Simulation summary

[MACE-MPA-0 (machine-learned potential)] Ba2Lu2O5 (C2/m): lowest zone-centre optic mode frequency (negative when imaginary) = 74.58 1/cm
[DFT (PBEsol)] Mg2ZnO3 (I4/mmm), +0.5% biaxial strain in the (100) plane: calculated minimum direct band gap = 3.222 eV
[DFT (r2SCAN)] β-dialuminium titanium pentaoxide, +2.4% biaxial strain in the (001) plane, other dimensions held: effective mass of electrons = 2.83 m_e
[DFT (r2SCAN)] Ti5Co3 (P4/mmm), at 6 GPa: average volume per atom = 13.6 Å³/atom
[DFT (PBEsol)] Pd6Pt (C2/m): N(E) within ~0.2 eV of E_F = 2.067 states/eV per atom
[hybrid DFT (HSE06)] HgMoO4 (mercuric molybdate) (P2/c): lowest photon energy hν with α ≥ 10 μm⁻¹ = 3.900 eV, real part of the complex refractive index at 589 nm = 2.362, extinction coefficient at 589 nm = 0.000, real part of the complex refractive index at 193 nm = 1.934, extinction coefficient at 193 nm = 1.380
[DFT (r2SCAN)] LaBi2O4Cl (P4/mmm), +0.5% biaxial strain in the (001) plane: cell parameter a = 3.976 Å, c lattice constant = 9.109 Å, density ρ = 7.570 g/cm3, mean NN distance = 2.433 Å, shortest Cl–X distance (X in the first shell) = 3.437 Å, largest Cl–ligand distance in the first coordination shell = 3.976 Å; vs experimental value: unstrained LaBi2O4Cl (P4/mmm): a = 3.955, c = 9.127 Å (X-ray and neutron powder diffraction)
[hybrid DFT (HSE06)] Mn2SeTe (Pmmn) (remark: not the ground state): total magnetic moment per atom = 2.50 μ_B/atom
[PET-OMat-S (machine-learned potential)] Hf2TiNb3C2 (P3m1): bulk modulus K = 146 GPa
[DFT (r2SCAN)] Pd2CoSn (F-43m): formation enthalpy = -0.21 eV per atom
[MACE-MPA-0 (machine-learned potential)] chalcopyrite AgAlSe2 (I-42d), +1% uniaxial strain along [001], other dimensions held: E_strained − E_unstrained = 0.441 meV atom⁻¹, longitudinal stress in uniaxial tension (+) or compression (−) = 0.558 GPa
[DFT (PBEsol)] Mn2IrCo2PdGa2 (P-4m2): formation enthalpy = -0.27 eV per atom
[AM05] Fe (elemental iron) (Fm-3m) (remark: doubtful): maximum spin magnetic moment on a single atom = 0.329 μB; vs experimental value: Fe (fcc, Fm-3m): ordered moment = 0.7 μB (for Fe, metastable fcc phase)
[DFT (r2SCAN)] TiNi3Ge2 (P6_3/mmc): N(E) within ~0.4 eV of E_F = 0.682 states/eV per atom
[DFT (PBEsol)] Ba2Ni4In3Ga (P-4m2), on the lattice of Ba2Pt4In3Ga: calculated band-gap energy = 0.00 eV
[hybrid DFT (HSE06)] Al2B4As3PSb2 (Cm), -3% uniaxial strain along [010]: effective mass of electrons = 0.31 m_e
[DFT (r2SCAN)] Co5Mn2 (C2/m), on the lattice of Co5Pd2: total magnetic moment per atom = 2.32 μ_B/atom
[PET-OMat-S+D3(BJ) (machine-learned potential)] Bi2SbTe3 (P-3m1): lowest zone-centre optic mode frequency (negative when imaginary) = 18.56 1/cm
[DFT (r2SCAN)] MgCu2SnS4 (I-42m): calculated minimum direct band gap = 0.648 eV; vs experimental value: band gap = 1.6 eV
[PET-OMat-S (machine-learned potential)] K2WCl4I2 (I4/mmm): average volume per atom = 34.0 Å³/atom
[MS2] Nb4O5 (P4_2/nmc), +2.4% biaxial strain in the (100) plane: N(E) within ~0.4 eV of E_F = 0.352 states/eV per atom
[DFT (r2SCAN)] NaSeO4 (P-1), on the lattice of NaSO4: 50th-percentile optical transition energy = 9.972 eV
[DD-PBE0] orthorhombic perovskite yttrium orthoscandate, +0.5% uniaxial strain along [100]: calculated band-gap energy = 6.60 eV; vs experimental value: YScO3 (phase not stated): band gap = 5.8 eV (film, co-sputtered on Ge)
[rMGGAC] InPS (C2/m): calculated minimum direct band gap = 1.519 eV